AM05 run on cubic LiAlSi in F-43m, No. 216 finished: shear modulus (VRH average) = 56.14 GPa, VRH Young's modulus = 131.2 GPa, second-order elastic constant C11 = 132.0 GPa, second-order elastic constant C12 = 33.03 GPa, second-order elastic constant C44 = 61.08 GPa, ν (Hill average) = 0.169
rev-vdW-DF2 run on TaV5Pd4 in Cmmm (remark: doubtful: it includes the strain energy of another functional's geometry) finished: E_form = -0.18 eV atom⁻¹
r²SCAN+SOC run on rutile ruthenia finished: density of states within about 0.2 eV of the Fermi energy = 0.508 states/eV per atom
DFT-LDA run on orthorhombic MgCa2S3 in Immm, No. 71 finished: E_form = -2.06 eV atom⁻¹
r²SCAN0 run on trigonal NaKZnS2 in P3m1, No. 156 finished: calculated band-gap energy = 2.18 eV
AM05 run on Cs3NaMoWO8 in P3m1 finished: average volume per atom = 20.3 A^3/atom
PET-OMat-S (machine-learned potential) run on tetragonal NiPd4Al5 in P4/mmm, No. 123 (remark: without LO-TO splitting) finished: highest optical phonon frequency at Γ = 342 1/cm
hybrid DFT (HSE06) run on trigonal Cs2Mg2Si2O7 in P-31m, No. 162 finished: crystal density = 4.783 g cm⁻³, average distance from each atom to its closest neighbor = 1.937 Å, a-axis lattice constant = 5.343 Å, unit-cell parameter c = 6.776 Å, mean bond length between the Cs site and its 20 nearest neighbours = 3.206 Å
BEEF-vdW run on K2CdSiSe4 in I-42m finished: bulk elastic modulus = 21 GPa
DFT (r2SCAN) run on rhombohedral YInSe2 in R3m, No. 160 finished: average volume per atom = 28.8 A^3/atom
rVV10 run on Ti2Zr3S4Se6 in P3m1 finished: average volume per atom = 23.4 A^3/atom
r²SCAN+D3(BJ) run on tetragonal Cs2RuO2Cl4 in I4/mmm, No. 139 (remark: doubtful) finished: conduction-band effective mass = 9.01 m₀
hybrid DFT (HSE06) run on PdIn2 in Fm-3m (remark: doubtful: it includes the strain energy of another functional's geometry) finished: E_form = -0.54 eV atom⁻¹
DFT (PBEsol) run on InGa2AlP4 in I-4 finished: average volume per atom = 21.4 A^3/atom
SevenNet-0 (machine-learned potential) run on trigonal ZrMn2O6 in P-31m, No. 162 (remark: not the ground state; without LO-TO splitting) finished: highest optical phonon frequency at Γ = 669 1/cm
SCAN+rVV10 run on monoclinic TaPtSe3Te in Cm, No. 8, -3.6% biaxial strain in the (100) plane (remark: doubtful: the average over energy may be far from the value at the Fermi level itself, and can even change the other way) finished: density of states within about 0.2 eV of the Fermi energy = 0.560 states/eV per atom
hybrid DFT (HSE06) run on Ti2Au in I4/mmm finished: bulk elastic modulus = 151 GPa
MS-PBEl run on tetragonal ScGa4N5 in I-4m2, No. 119 finished: harmonic average of the effective mass of holes over crystal directions = 0.736 m₀
PET-OMAD-S+D3(BJ) (machine-learned potential) run on tetragonal In4As2PSb in I-4, No. 82 finished: average volume per atom = 28.0 A^3/atom
hybrid DFT (HSE06) run on monoclinic In3GaP2Sb2 in Cm, No. 8, at 2 GPa finished: calculated band-gap energy = 0.48 eV
DFT (PBEsol) run on tetragonal La2Zn2PSbO2 in P4mm, No. 99, +3% uniaxial strain along [100], other dimensions held (remark: without LO-TO splitting) finished: highest optical phonon frequency at Γ = 403 1/cm
EAM (force field) run on L12 ZrPt3 in Pm-3m, No. 221, -1.5% biaxial strain in the (001) plane finished: strain energy per atom = 0.126 meV per atom, mean in-plane stress (negative in compression) = -0.226 GPa
DD-RSH-CAM run on tetragonal NaLi2AuI4 in I-42m, No. 121 finished: calculated band-gap energy = 4.76 eV
HSEsol run on copper, +5.4% shear strain between [001] and [110] finished: calculated band-gap energy = 0.00 eV [measured: unstrained Cu (Fm-3m): band gap 0 eV (a metal, no gap)]